Computed values

Formula; Space group; Functional; Result; experiment
Li5CuSe3 (lithium copper selenide); Imm2; hybrid DFT (HSE06); "computed smallest direct band-gap energy E_g,dir 3.17 eV; mass per unit volume 3.58 g/cc; decomposition energy ΔE_d (compound minus competing phases) 3 meV per atom"; -
Fr2PbF4; Fd-3m; hybrid DFT (HSE06); computed smallest direct band-gap energy E_g,dir 5.61 eV; -
Tl2GeBr6; Fm-3m; hybrid DFT (HSE06); computed smallest direct band-gap energy E_g,dir 1.23 eV; -
MnF2; Fm-3m; HSE06+D3; "computed smallest direct band-gap energy E_g,dir 5.31 eV; mass per unit volume 4.53 g/cc"; "MnF2 (rutile, P42/mnm): band gap = 9.0 eV; MnF2 (tetragonal, P42/mnm): density = 3.93 g/cm³"
ilmenite-type TlSbO3; -; hybrid DFT (HSE06); computed smallest direct band-gap energy E_g,dir 3.51 eV; -
Al2HfS4; P3m1; hybrid DFT (HSE06); computed smallest direct band-gap energy E_g,dir 2.15 eV; -
NaNbSe2; P63/mmc; hybrid DFT (HSE06); computed smallest direct band-gap energy E_g,dir 1.52 eV; -
NaF (sodium fluoride); Pm-3m; r2SCAN0; "computed smallest direct band-gap energy E_g,dir 10.23 eV; mass per unit volume 3.27 g/cc; decomposition energy ΔE_d (compound minus competing phases) 147 meV per atom"; "NaF (NaCl structure, Fm-3m): band gap = 11.6 eV; NaF (rock salt, Fm-3m): density = 2.804 g/cm³ (X-ray density)"
β-K2Hg3Ge2S8; -; hybrid DFT (HSE06); computed smallest direct band-gap energy E_g,dir 3.00 eV; -
Cs4RbBr5 (cesium rubidium bromide); R-3m; hybrid DFT (HSE06); computed smallest direct band-gap energy E_g,dir 5.70 eV; -
CeHfO4; P-4m2; hybrid DFT (HSE06); computed smallest direct band-gap energy E_g,dir 3.77 eV; -
Li2Hf2CN2; R-3m; DFT (r2SCAN); computed smallest direct band-gap energy E_g,dir 1.15 eV; -
CsGaCl4 (caesium tetrachlorogallate); I-42m; DFT-PBE; computed smallest direct band-gap energy E_g,dir 4.87 eV; -
NaNiO2 (sodium nickel dioxide); P21/c; r2SCAN+U; computed smallest direct band-gap energy E_g,dir 0.98 eV; -
IrSeBr; C2/m; hybrid DFT (HSE06); computed smallest direct band-gap energy E_g,dir 1.80 eV; -
Al3BC; P63/mmc; DFT (r2SCAN); computed smallest direct band-gap energy E_g,dir 1.96 eV; -
Cs3Tl2Cl5 (cesium thallium chloride); Cmmm; hybrid DFT (HSE06); computed smallest direct band-gap energy E_g,dir 4.24 eV; -
BiOI (bismuth(III) oxyiodide); P4/nmm; hybrid DFT (HSE06); "computed smallest direct band-gap energy E_g,dir 2.73 eV; mass per unit volume 7.32 g/cc; decomposition energy ΔE_d (compound minus competing phases) -17 meV per atom"; smallest direct gap = 1.94 eV (298 K, optical absorption), density = 7.922 g/cm³ (tetragonal, 298 K)
cubic GeTe; Fm-3m; hybrid DFT (HSE06); computed smallest direct band-gap energy E_g,dir 0.49 eV; -
Sr2SeS; R-3m; r2SCAN+rVV10; computed smallest direct band-gap energy E_g,dir 3.17 eV; -
TlAuBr4; P21/c; hybrid DFT (HSE06); "computed smallest direct band-gap energy E_g,dir 2.21 eV; computed E_g^SOC 2.05 eV"; -
BaBe2Se3 (barium beryllium selenide); Cmcm; hybrid DFT (HSE06); computed smallest direct band-gap energy E_g,dir 3.37 eV; -
AgHgSCl; Pbam; hybrid DFT (HSE06); computed smallest direct band-gap energy E_g,dir 2.30 eV; -
Cs2AgBiBr6; P4/mmm; HSEsol; "computed smallest direct band-gap energy E_g,dir 0.81 eV; computed E_g^SOC 0.34 eV; mass per unit volume 4.96 g/cc; decomposition energy ΔE_d (compound minus competing phases) 32 meV per atom"; "Cs2AgBiBr6 (Fm-3m): smallest direct gap = 2.5 eV (film, optical absorption); Cs2AgBiBr6 (double perovskite, Fm-3m): band gap = 2.19 eV (earlier high-pressure experiment)"